* sodium cyanide (NaCN) [Cc], pressure: 0.5 GPa: GGA-PBEsol volume 15.8 Å³ per atom
* Cr3Au5 [Cmmm], at 2 GPa: GGA-PBEsol (remark: not the ground state) volume 16.1 Å³ per atom
* Zr₂B₃ [Cmcm], -1% [001] uniaxial strain: r²SCAN volume 11.5 Å³ per atom
* SnGe₃O₈ [C2/m], -2% [100] uniaxial strain: rigid-ion Morse (force field) volume 9.9 Å³ per atom
* ScMn2Ga4 [I4/mmm]: HISS (remark: doubtful) volume 17.0 Å³ per atom
* LaNbS₄ [I4₁/a]: DFT-LDA volume 23.3 Å³ per atom
* Sc₂TiN₃ [I4/mmm]: SevenNet-0 (machine-learned potential) volume 10.8 Å³ per atom
* Ru₅CuGa₄ [P4/mmm]: PET-OMat-S (machine-learned potential) volume 13.7 Å³ per atom
* wolframite indium niobate, +1% [010] uniaxial strain: PET-OMat-S (machine-learned potential) volume 12.7 Å³ per atom [experiment: unstrained InNbO4 (P2/c): volume 11.96 Å³/atom (diffraction)]
* VMo₃ [Fm3̄m], pressure: 2.5 GPa: SG4 volume 14.6 Å³ per atom
* ZrAl₆ [Fm3̄m]: OFR2 volume 18.4 Å³ per atom
* Ba₂Al₂O₅ [P4/mmm], pressure: 10 GPa: vdW-DF2 volume 13.3 Å³ per atom
* Fe₂Pd [P3̄m1]: EAM (force field) volume 12.6 Å³ per atom
* MgSnO2 [Imma]: rVV10 volume 17.5 Å³ per atom
* calcite-type indium borate [R3̄c], -1% [11̄00] uniaxial strain: GGA-PBEsol volume 10.4 Å³ per atom [experiment: unstrained InBO3 (R-3c): volume 10.36 Å³/atom (296 K, diffraction)]
* ZrAgGe2 [P4/nmm]: GGA-PBEsol volume 17.5 Å³ per atom
* CdHg₂Zn₂Se₅ [R3m], R3m ordering, 0% unlike pairs: PET-MAD-S 1.6+D3(BJ) (machine-learned potential) volume 26.2 Å³ per atom
* Ca₅Au₄Mg [P4/mmm], +2.4% [001] uniaxial strain: r²SCAN volume 25.2 Å³ per atom
* NaH₆PO₆ [P2₁2₁2₁], pressure: 2.5 GPa: GGA-PBEsol volume 8.8 Å³ per atom [experiment: NaH6PO6 (P212121) at ambient pressure: volume 9.77 Å³/atom (diffraction)]
* HfZr₃O₈ [P1], (001) in-plane biaxial strain of +0.75%: MACE-MPA-0 (machine-learned potential) volume 11.8 Å³ per atom
* L12 TiRh₃, (110) in-plane biaxial strain of +1.2%: r²SCAN volume 14.2 Å³ per atom [experiment: unstrained TiRh3 (Pm-3m): volume 13.96 Å³/atom (diffraction)]
* C₃H₉ClSi [P2₁/m]: r2SCAN+D3(BJ) volume 10.8 Å³ per atom [experiment: volume 11.72 Å³/atom (157 K, diffraction)]
* Ru₄Rh₂NiAl₇ [C2/m], pressure: 6 GPa: r²SCAN volume 12.7 Å³ per atom
* Pb₅SnSe₆ [P3̄m1], +3% [0001] uniaxial strain: GGA-PBEsol volume 28.2 Å³ per atom